DFT results

Within r²SCAN, neutral V<sub>Sn</sub> in Mg<sub>2</sub>SnS<sub>3</sub> [Immm, orthorhombic] (30-atom supercell) is found to have a calculated widest gap in the density of states around E<sub>F</sub> of 1.410 eV and a calculated E<sub>LUMO</sub> − E<sub>HOMO</sub> of 0.251 eV. Within HSE, N<sub>O</sub> (4-fold site) in Pt<sub>3</sub>PO<sub>4</sub>F<sub>3</sub> [R3, rhombohedral] (doped with 25% nitrogen) is found to have a calculated widest gap in the density of states around E<sub>F</sub> of 2.141 eV, a calculated E<sub>LUMO</sub> − E<sub>HOMO</sub> of 0.000 eV, a net μ<sub>spin</sub> per cell of 1 μ_B and a maximum site-projected spin moment of 0.261 μ_B. In experiments on SnO (P4/nmm), the band gap is 0.7 eV (indirect, optical absorption). Within DFT-LDA, SnO [Pmn2<sub>1</sub>, orthorhombic] is found to have a calculated widest gap in the density of states around E<sub>F</sub> of 1.226 eV and a calculated E<sub>LUMO</sub> − E<sub>HOMO</sub> of 1.226 eV. Experimentally, HfTiO4 (orthorhombic, Pbcn) has an optical gap of 3.42 eV (film, annealed, indirect allowed transition, XPS Hf:Ti 0.38:0.62, optical absorption). Within HSE, neutral V<sub>Hf</sub> in HfTiO<sub>4</sub> [P2<sub>1</sub>/m, monoclinic] (24-atom supercell) is found to have a calculated widest gap in the density of states around E<sub>F</sub> of 3.945 eV and a calculated E<sub>LUMO</sub> − E<sub>HOMO</sub> of 3.945 eV. N substituting for O (site 1 of 2) in SnSiO4 [C2221] (1 in 16) was studied in r²SCAN (remark: doubtful), where its calculated widest gap in the density of states around E<sub>F</sub> equals 1.902 eV. Within r²SCAN, B substituting for C in BaCO3 [C2/m] (25% B) (remark: doubtful) is found to have a calculated widest gap in the density of states around E<sub>F</sub> of 4.384 eV. In the lab, CdAs2 (I4122) shows a band gap of 1.0 eV (approximate value, crystalline). CdAs<sub>2</sub> [I4<sub>1</sub>22, tetragonal] was studied in r²SCAN+rVV10, where its calculated widest gap in the density of states around E<sub>F</sub> equals 0.598 eV and its calculated E<sub>LUMO</sub> − E<sub>HOMO</sub> equals 0.598 eV. In the lab, undoped ZrO2 (phase not stated) shows a band gap of 5.8 eV. Hf substituting for Zr in rutile-type ZrO2 [P42/mnm] (1 in 8) was studied in HSE06@PBE, where its calculated widest gap in the density of states around E<sub>F</sub> equals 5.638 eV and its calculated E<sub>LUMO</sub> − E<sub>HOMO</sub> equals 5.638 eV. In experiments on Nb2O5 (phase not stated), the band gap is 3.49 eV (approximate). Within HSE06@PBE, B-Nb<sub>2</sub>O<sub>5</sub> [C2/c, monoclinic] is found to have a calculated widest gap in the density of states around E<sub>F</sub> of 4.507 eV and a calculated E<sub>LUMO</sub> − E<sub>HOMO</sub> of 4.507 eV. In the lab, undoped SnO2 (rutile, P42/mnm) shows a band gap of 3.7 eV. Sb substituting for Sn (site 2 of 2) in SnO2 [Cmmm] (under +1% of biaxial strain in the (110) plane, 1 in 8) was studied in DFT-LDA, where its calculated widest gap in the density of states around E<sub>F</sub> equals 0.366 eV and its calculated E<sub>LUMO</sub> − E<sub>HOMO</sub> equals 0.000 eV. In the lab, Si (P63/mmc) shows a band gap of 1.2 eV (4-layer polytype, optical transmission). hexagonal diamond Si was studied in DFT-LDA, where its calculated widest gap in the density of states around E<sub>F</sub> equals 0.345 eV and its calculated E<sub>LUMO</sub> − E<sub>HOMO</sub> equals 0.345 eV. Be<sub>B</sub> in calcite-type GaBO<sub>3</sub> [R-3c, rhombohedral] (1/8 substitution) was studied in HSE, where its calculated widest gap in the density of states around E<sub>F</sub> equals 5.193 eV, its calculated E<sub>LUMO</sub> − E<sub>HOMO</sub> equals 0.417 eV, its net μ<sub>spin</sub> per cell equals 1 μ_B and its maximum site-projected spin moment equals 0.190 μ_B. When unstrained AlN (phase not stated) is measured, the band gap is 6.2 eV (298 K, second group's measurement, ±0.1 eV, optical absorption). AlN [R-3m, rhombohedral] (at a (111) biaxial strain of +0.8%) was studied in r²SCAN, where its calculated widest gap in the density of states around E<sub>F</sub> equals 5.312 eV and its calculated E<sub>LUMO</sub> − E<sub>HOMO</sub> equals 5.312 eV. Neutral V<sub>S</sub> (site 1 of 4) in WMo<sub>3</sub>S<sub>8</sub> [Pmm2, orthorhombic] (24-atom supercell) was studied in GGA-PBE, where its calculated widest gap in the density of states around E<sub>F</sub> equals 0.274 eV and its calculated E<sub>LUMO</sub> − E<sub>HOMO</sub> equals 0.274 eV. delafossite CuInO<sub>2</sub> [R-3m, rhombohedral] was studied in BLYP, where its calculated widest gap in the density of states around E<sub>F</sub> equals 0.293 eV and its calculated E<sub>LUMO</sub> − E<sub>HOMO</sub> equals 0.293 eV. P<sub>O</sub> (site 3 of 4) in orthorhombic LaTaO<sub>4</sub> (1/16 substitution) was studied in GGA-PBEsol, where its calculated widest gap in the density of states around E<sub>F</sub> equals 1.407 eV and its calculated E<sub>LUMO</sub> − E<sub>HOMO</sub> equals 0.482 eV.